1. Al2CuRh [P6_3mc, No. 186]: MACE-MPA-0 (machine-learned potential) cell volume per atom 14.6 A^3/atom
2. In2NaKI4 [P2/m, No. 10]: HSE06 average bond length from I to its 6 closest atoms 3.482 Å
3. Ga4Mg [I4/m, No. 87]: BLYP formation enthalpy -0.01 eV/atom
4. MoTi2B2 [P4/mbm, No. 127]: r2SCAN ab-plane electron-phonon resistivity at 300 K 19.97 μΩ-cm, phonon-limited resistivity along the c axis at 300 K 7.980 μΩ-cm, electron-phonon coupling parameter 0.365, electron mean free path λ (300 K) 8.103 nm
5. TlSbF6 [C2/m, No. 12], +1% biaxial strain in the (001) plane: PBEsol computed minimum vertical band gap 4.380 eV
6. Au3Na2KSb2 [R-3m, No. 166]: SG4 bulk modulus B0 30 GPa
7. Sn3Si2Ge [Cm, No. 8]: MACE-MPA-0 (machine-learned potential) cell volume per atom 27.7 A^3/atom
8. PbSr4Te5 [I4/m, No. 87]: MACE-MPA-0 (machine-learned potential) C44 15.40 GPa, highest Gamma-point phonon wavenumber of the calculated cell 116.6 cm⁻¹, Poisson's ratio νH in the Hill approximation 0.246, longitudinal wave velocity of the polycrystalline aggregate 3.495 km s⁻¹, polycrystalline transverse sound velocity 2.028 km s⁻¹, Debye temperature from elastic constants 200.4 K
9. SnZnTe2 [R-3m, No. 166]: LDA mean density of states in a window of roughly ±0.2 eV centred on EF 0.217 states/eV per atom
10. L10 FePt [P4/mmm]: r²SCAN+rVV10 magnetic moment per atom 1.76 μ_B/atom [experiment: net moment 1.7 μB/atom]
11. B2PAs [I-42d], -3% uniaxial strain along [110]: r2SCAN (remark: without LO-TO splitting) top zone-centre optical mode 813 cm⁻¹
12. AgGePSe [R3m, No. 160]: HSE06 (remark: without LO-TO splitting) top zone-centre optical mode 377 cm⁻¹
13. BiIn2Au2Sb [P-4m2, No. 115]: PET-OMat-S (machine-learned potential) cell volume per atom 26.6 A^3/atom
14. PtSr2H4 [I4/mmm, No. 139]: N12-SX computed bandgap energy 1.22 eV
15. AgYS2 [P2/m, No. 10]: HSE06 computed bandgap energy 3.00 eV
16. InAl2Co6Zr3 [Immm, No. 71]: LDA magnetic moment per atom 0.21 μ_B/atom